Computed values

Formula & Space group & System & observed & Theory & Result \\
\hline
calcium thioaluminate & R-3m, rhombohedral & shear strain of +1.5% between the [1-100] and [0001] directions & unstrained CaAl2S4 (Fddd): band gap 4.63 eV (single crystal, 300 K, optical energy gap) & r²SCAN & computed smallest direct gap 2.284 eV \\
TaPd2 & Immm, orthorhombic & (100) in-plane biaxial strain of -0.75% & - & r²SCAN & density of states within about 0.2 eV of the Fermi energy 0.552 states/eV per atom; avg. Fermi velocity v_F 5.305 10⁵ m/s; strain energy per atom 1.545 meV/atom; mean biaxial stress (tension positive) -2.170 GPa \\